First-principles data

Co₂As (dicobalt arsenide) in Pnma
functional: PBEsol
net magnetic moment: 0.10 μB per atom

BiSI (bismuth sulfoiodide) in Pnma
functional: r²SCAN
computed widest gap near the Fermi level: 2.190 eV
computed gap between filled and empty levels: 2.190 eV
measured: band gap = 1.59 eV

CuIn₄ in Ccce
functional: PET-OMAD-S (machine-learned potential)
lowest optical phonon at the zone centre (negative if imaginary): 27.39 cm⁻¹

(11-20)-oriented 1H-AlCaSi surface in P-6m2, 6.3 Å thin film
functional: PBE
work function: 4.00 eV